Simulation summary

GeCrTe3, neutral Te-on-Cr antisite in a sheet, 30-atom cell; GGA-PBEsol; work function: 4.48 eV
L12 HfIr3, (111) surface, 9.1 Å film; r²SCAN; work function: 4.82 eV
MnNiTe2 [R3m], sheet, 1 layer; LDA (remark: doubtful); work function: 4.52 eV
Fe2CoPd [P4/mmm], (110) surface, 5.8 Å film; LDA; work function: 4.92 eV
low-temperature covellite (CuS), (001) surface, 21.9 Å film; GGA-PBEsol; work function: 3.19 eV
TiTaGe2Si2 [C2], (100) surface, 8.5 Å film; r²SCAN; work function: 4.36 eV
ZnSiTe3 [R3m], sheet, 3 layers; LDA (remark: doubtful); work function: 5.07 eV
MgFeF4, (100) film, about 10 Å thick ({110} on the underlying tetragonal axes), with Br for the outermost F; revPBE (remark: doubtful); work function: 4.87 eV
CoZn [P6/mmm], (10-10) surface, 7.1 Å film; GGA-PBE; work function: 4.57 eV
FePS3 [C2/m], atomically thin sheet, 2 layers; rev-vdW-DF2; work function: 5.44 eV; vs observed: FePS3 (layered van der Waals crystal, C2/m): work function 4.9 eV ((001) face, UPS)
GeSb2Se2Te2, Bi_Te (site 1 of 2) in a sheet, 1 in 8; rVV10 (remark: doubtful); work function: 5.78 eV
ZrB2, (11-20)-cut slab, about 8 Å thick, with Sc for the outermost Zr; rev-vdW-DF2; work function: 3.96 eV